Calculated properties

strontium platinum silver nitride (Sr2PtAgN) [P4/mmm]
functional: DFT-LDA
calculated band gap: 0.00 eV

potassium copper bromide (K2CuBr) [Cmcm]
functional: HSE06 hybrid DFT
calculated band gap: 0.00 eV

La2Pt2Al intermetallic [Immm]
functional: HISS
calculated band gap: 0.00 eV

dinickel phosphide (Ni2P) [Fm-3m]
functional: r2SCAN meta-GGA
calculated band gap: 0.00 eV
expt.: Ni2P (P-62m): band gap 0 eV (metallic, no gap)

SrMoO4 [C2/c], on the lattice of HgMoO4
functional: DD-PBE0
calculated band gap: 5.40 eV

W2OF8 [C2/m], +1.2% biaxial strain in the (001) plane
functional: DFT-LDA
calculated band gap: 0.00 eV

InAuNiSn intermetallic [P3m1], +1.5% equibiaxial strain in (11-20)
functional: r2SCAN meta-GGA
calculated band gap: 0.00 eV

BaCdAl intermetallic [I4/mmm]
functional: WC
calculated band gap: 0.00 eV

LaHg3Al intermetallic [I4mm], biaxially strained by +1% in the (001) plane, cell otherwise fixed
functional: HSE06 hybrid DFT
calculated band gap: 0.00 eV

calcium titanium nitride (CaTiN2) [Pmmn]
functional: HSE06 hybrid DFT
calculated band gap: 1.80 eV

cadmium zinc selenide (CdZnSe2) [Pmc21]
functional: HSE06 hybrid DFT
calculated band gap: 1.83 eV
expt.: CdZnSe2 (alloy, F-43m): band gap 2.1 eV (experimental value quoted from Adachi's 2009 compilation)

tantalum tungsten vanadium carbide (TaWV2C4) [P3m1]
functional: AM05
calculated band gap: 0.00 eV

In5GaAl2O12 [P1], +2% biaxial strain in the (100) plane
functional: HSE06 hybrid DFT
calculated band gap: 3.24 eV

Al2In2PAsSb2 [Fmm2]
functional: HSE06 hybrid DFT
calculated band gap: 0.87 eV

bismuth aluminum oxide (Bi3AlO) [Pm-3m]
functional: TPSS
calculated band gap: 0.00 eV

In2Al3PAs4 [I-4m2]
functional: rVV10
calculated band gap: 0.85 eV

titanium monoaluminide (TiAl) [P21/m]
functional: MS-B86bl
calculated band gap: 0.00 eV
expt.: TiAl (phase not stated): band gap 0 eV (metallic, no gap)

rubidium cesium hydride (Rb4CsH5) [R-3m]
functional: r2SCAN50
calculated band gap: 6.08 eV

MoIrGe [F-43m]
functional: vdW-DF3-opt2
calculated band gap: 0.00 eV

Cu2GaAlSe4 [I-4]
functional: RS-DDH
calculated band gap: 1.63 eV
expt.: CuAl0.5Ga0.5Se2 (alloy): band gap 2.21 eV (single crystal, 10 K, from A exciton series, wavelength-modulated reflectivity)

wurtzite ZnTe [P63mc], +1.5% uniaxial strain along [11-20], other dimensions held
functional: r2SCAN0
calculated band gap: 3.13 eV
expt.: ZnTe (P63mc): band gap 2.3 eV (nanostructure, micro-photoluminescence of single nanowires at room temperature)

Au2InGaO4 [P-6m2]
functional: MS0
calculated band gap: 0.00 eV

ilmenite CdSnO3 [R-3], +1.5% uniaxial strain along [11-20]
functional: evGW0@r2SCAN
calculated band gap: 2.61 eV
expt.: unstrained CdSnO3 (ilmenite, R-3): band gap 3.07 eV

EuOH [R-3m], biaxially strained by -4.5% in the (0001) plane, cell otherwise fixed
functional: HSE06 hybrid DFT
calculated band gap: 2.80 eV

CdGaAsS [R3m]
functional: DFT-LDA
calculated band gap: 0.47 eV

CdHgVO4 [Cm]
functional: HSE06 hybrid DFT
calculated band gap: 2.60 eV

NbMoCN [R3m]
functional: WC
calculated band gap: 0.00 eV

PbCdSSe [P63mc]
functional: SCAN
calculated band gap: 1.47 eV

θ-tantalum mononitride, +1.5% equibiaxial strain in (10-10)
functional: MS-B86bl
calculated band gap: 0.00 eV
expt.: unstrained TaN (ε, hexagonal, P-62m): band gap 0 eV (a metal, no gap)

YSeI [Pmmn]
functional: DFT-LDA
calculated band gap: 1.88 eV

PdTeSe [P21/c]
functional: r2SCAN meta-GGA
calculated band gap: 0.00 eV

In2GaPAs2 [Cm]
functional: TASK
calculated band gap: 0.80 eV